Computed values

Compound & Space group & Case & Theory & Remark & Result & measured \\
\hline
zincblende zinc monoxide & - & uniaxially strained by -0.8% along [110] & DFT-PBEsol & - & average volume per atom 12 Å3/atom & unstrained ZnO (P63mc): volume = 11.90 Å³/atom (293 K, diffraction) \\
ZrVS4 & P2/m & - & r2SCAN+D3(BJ) & - & ΔE$_{f}$ -1.4 eV per atom & - \\
SrLaAg$_{2}$Sb$_{2}$ & P-3m1 & - & DFT-PBEsol & - & intrinsic resistivity at 300 K 61 μΩ cm & - \\
L21 TiCu$_{2}$In & - & - & DFT-PBEsol & - & intrinsic resistivity at 300 K 19 μΩ cm & - \\
PInO3 & Cmc21 & - & MACE-MPA-0+D3(BJ) (machine-learned potential) & - & K$_{0}$ 74 GPa & - \\
NbZr$_{5}$N$_{6}$ & P4/mmm & - & DFT (LDA) & - & ΔE$_{f}$ -2.0 eV per atom & - \\
Sn$_{3}$TeS$_{2}$Se$_{3}$ & P3m1 & cell parameters taken from Pt$_{3}$TeS$_{2}$Se$_{3}$ & r2SCAN+D3(BJ) & - & min. optical phonon freq. at Γ (imag. as negative) 43.89 cm⁻¹ & - \\
Cd$_{4}$ZnSe$_{5}$ & R-3m & - & DFT (LDA) & - & average volume per atom 21 Å3/atom & - \\
KNa$_{3}$SiCN$_{4}$ & Cm & - & DFT-PBEsol & - & average volume per atom 16 Å3/atom & - \\
Hf$_{2}$InN & P6$_{3}$/mmc & +3% equibiaxial strain in (11-20) & DFT-r2SCAN & without LO-TO splitting & maximum zone-center phonon frequency (no LO-TO splitting) 527 cm⁻¹ & - \\
BaSrHgP$_{2}$ & Cmc2$_{1}$ & - & DFT-PBEsol & - & calculated bandgap energy 0.4 eV & - \\
Cd5S4Se & Cm & - & PET-OMat-S (machine-learned potential) & without LO-TO splitting & maximum zone-center phonon frequency (no LO-TO splitting) 276 cm⁻¹ & - \\